Simulation summary

Formula	Symmetry	System	Theory	Remark	Result	lab value
CoPt₄	R3̄m	spins 120° spiral	LDA	-	maximum local spin moment 1.706 Bohr magnetons; E − E(parallel-spin start) 249.1 meV per Co atom	-
EuCuSF	P4/nmm	+2% uniaxial strain along [001], other dimensions held	r2SCAN	-	maximum local spin moment 6.568 Bohr magnetons; ΔE vs. the undeformed cell 1.756 meV/atom; longitudinal stress in uniaxial tension (+) or compression (−) 2.175 GPa	-
MgY₂FeO₆	C2/m	at 6 GPa	HSE06	-	maximum local spin moment 1.924 Bohr magnetons	-
cesium manganese bromide (CsMnBr₃)	P6₃/mmc	-2% biaxial strain in the (0001) plane	PBEsol+U	not the ground state	maximum local spin moment 4.634 Bohr magnetons; ΔE vs. the undeformed cell 3.083 meV/atom; mean in-plane stress σ_∥ (positive = tensile) -0.816 GPa	unstrained CsMnBr3 (P63/mmc): ordered moment = 3.3 μB (for Mn, neutron diffraction)